{"formula": "ZrSnO4", "sg": "I-4m2", "xc": "rigid-ion Morse (force field)", "mean atomic volume [Å^3/atom]": 13.8}
{"formula": "MgCuCd2Se4", "sg": "I-42m", "xc": "DFT (r2SCAN)", "mean atomic volume [Å^3/atom]": 25.9}
{"formula": "Cs2SrZn2Se2S2", "sg": "C2/m", "xc": "DFT (r2SCAN)", "mean atomic volume [Å^3/atom]": 29.8}
{"formula": "Pd2Ge", "sg": "I4/mmm", "xc": "vdW-DF-cx", "mean atomic volume [Å^3/atom]": 16.6}
{"formula": "In4Al2NSbAs4", "sg": "Pm", "case": "+0.5% uniaxial strain parallel to [100]", "xc": "DFT (PBEsol)", "mean atomic volume [Å^3/atom]": 24.8}
{"formula": "SrTiPt2Ga", "sg": "I-4m2", "xc": "DFT (PBEsol)", "mean atomic volume [Å^3/atom]": 19.7}
{"formula": "Ga4As2PSb", "sg": "I-4", "xc": "AM05", "mean atomic volume [Å^3/atom]": 24.0}
{"formula": "CdGeAsSb", "sg": "Cc", "case": "ε_biax = -1% in the (100) plane", "xc": "PBE0-1/3", "mean atomic volume [Å^3/atom]": 27.4}
{"formula": "L10 TiGa", "sg": "P4/mmm", "xc": "DFT (r2SCAN)", "mean atomic volume [Å^3/atom]": 15.4}
{"formula": "NbO-type WN", "xc": "DFT (r2SCAN)", "mean atomic volume [Å^3/atom]": 11.5, "observed": "WN (P-6m2): volume 10.23 Å³/atom (diffraction)"}
{"formula": "CdTe", "case": "+1% uniaxial strain parallel to [001]", "xc": "DFT (r2SCAN)", "mean atomic volume [Å^3/atom]": 35.3, "observed": "unstrained CdTe (F-43m): volume 34.01 Å³/atom (diffraction)"}
{"formula": "InGa3N4", "sg": "P-4m2", "case": "+2.25% uniaxial strain parallel to [100]", "xc": "DFT (PBEsol)", "mean atomic volume [Å^3/atom]": 12.4}
{"formula": "Pb2SnSSe2", "sg": "P-3m1", "xc": "DFT (PBEsol)", "mean atomic volume [Å^3/atom]": 26.8}
{"formula": "HgZn2CdSSe3", "sg": "Cm", "case": "+1.5% biaxial strain in the (001) plane", "xc": "BEEF-vdW", "mean atomic volume [Å^3/atom]": 26.8}
{"formula": "Hf4PtZn", "sg": "Cmmm", "xc": "PET-OMAD-S (machine-learned potential)", "mean atomic volume [Å^3/atom]": 19.0}
{"formula": "CdHg4S3Te2", "sg": "Cm", "xc": "hybrid DFT (HSE06)", "mean atomic volume [Å^3/atom]": 29.4}